DFT results

We ran GW (G0W0@r²SCAN) on AlSiCN [P3m1] and found that its calculated E_gap is 4.92 eV. We ran HSE06 on diaspore-type GaO(OH) and found that its calculated E_gap is 5.56 eV. Experimentally, GaO(OH) (α, orthorhombic, Pnma) has an optical gap of 5.27 eV (direct allowed, sol-gel film on quartz annealed at 300 C, UV-VIS absorption). When TaB [Cmcm] is calculated with r2SCAN, the calculated E_gap is 0.00 eV. Experiment gives TaB (Cmcm) a band gap of 0 eV (a metal, no gap). We ran HSE06 on Ga₃AlP₄ [I4̄2m] and found that its calculated E_gap is 2.27 eV. We ran r2SCAN on Heusler Cu2HfAl [Fm-3m] and found that its calculated E_gap is 0.00 eV. When CuNbTe₂ [P6₃mc] is calculated with r2SCAN, the calculated E_gap is 0.00 eV. When Fe₃Ni₁₂Zn [P4/mmm] is calculated with r2SCAN, the calculated E_gap is 0.00 eV. When Y4HfN5 [I4] is calculated with r2SCAN, the calculated E_gap is 0.00 eV. We ran an optimally tuned hybrid with spin-orbit coupling on BaZrN₂ [P4/nmm] and found that its calculated E_gap is 1.96 eV. In the lab, it shows a band gap of 1.97 eV (polycrystal, optical absorption edge). When SrGa₂As₂O₇ [R32] is calculated with r2SCAN, the calculated E_gap is 4.50 eV. We ran r2SCAN on MgTi₄N₅ [I4/m] and found that its calculated E_gap is 0.00 eV. When Mo₂AsP₃ [Cm] is calculated with r2SCAN, the calculated E_gap is 0.00 eV. We ran r²SCAN+rVV10 on Ca₂PI [R3̄m] and found that its calculated E_gap is 1.90 eV. When Ba₃ZnNb₂O₉ [P3̄m1] is calculated with HSE06, the calculated E_gap is 4.35 eV. When gurimite (Ba₃V₂O₈) is calculated with G0W0 with spin-orbit coupling, the calculated E_gap is 6.14 eV. In the lab, it shows an optical gap of 4.0 eV (rhombohedral, fundamental absorption boundary, optical absorption). We ran r2SCAN on chalcopyrite ZnGeP2 [I-42d] and found that its calculated E_gap is 1.43 eV. In experiments on ZnGeP2 (I-42d), the band gap is 2.2 eV (chalcopyrite, 0 K, direct). When InPO₄ [P6₂22] is calculated with G0W0 with spin-orbit coupling, the calculated E_gap is 6.72 eV. Measurements on InPO4 (Cmcm) find a band gap of 3.8 eV. We ran G0W0 with spin-orbit coupling on Mg₃ZnTe₄ [P4̄3m] and found that its calculated E_gap is 3.18 eV. We ran r2SCAN on Ba2HfTiO6 [P4mm] and found that its calculated E_gap is 2.92 eV. Measurements on BaHf0.5Ti0.5O3 (alloy, amorphous) find an optical gap of 4.6 eV (film, direct allowed transition fit, spectroscopic ellipsometry). When Y₃NbO₇ [C222₁] is calculated with r2SCAN, the calculated E_gap is 3.35 eV. When La₂SiO₅ [P2₁/c] is calculated with HSE06, the calculated E_gap is 6.23 eV. In experiments on La2SiO5 (P21/c), the optical gap is 4.94 eV (undoped, indirect Tauc plot, diffuse reflectance). We ran r2SCAN on Sr₃In₂Ge [Cmcm] and found that its calculated E_gap is 0.00 eV. We ran evGW0 on In2Al4O9 [P-3c1] and found that its calculated E_gap is 6.36 eV. We ran HSE06 on Ba₃Ga₄O₉ [P1̄] and found that its calculated E_gap is 4.68 eV. When BaCdPF [P4/nmm] is calculated with HSE06, the calculated E_gap is 1.86 eV. When Mg₄TiN₄ [Cmcm] is calculated with an optimally tuned hybrid, the calculated E_gap is 3.41 eV. We ran r2SCAN on Sr3PdBi2 [Pnma] and found that its calculated E_gap is 0.12 eV. When Ba₆SbP₃ [I4̄2d] is calculated with r²SCAN+rVV10, the calculated E_gap is 0.23 eV. When Na2Cd3F8 [R-3m] is calculated with DD-RSH-CAM with spin-orbit coupling, the calculated E_gap is 10.03 eV. When BaZnOS [Cmcm] is calculated with r2SCAN, the calculated E_gap is 2.69 eV. As measured, BaZnOS (Cmcm) has a band gap of 3.9 eV (powder, diffuse reflectance). We ran r2SCAN on Cr3Si-type Mo₃Al and found that its calculated E_gap is 0.00 eV. Experimentally, it has a band gap of 0 eV (a metal, no gap). We ran r2SCAN on half-Heusler YPdBi [F-43m] and found that its calculated E_gap is 0.18 eV. In the lab, it shows a band gap of 0.1 eV (4.6 K, scanning tunnelling spectroscopy).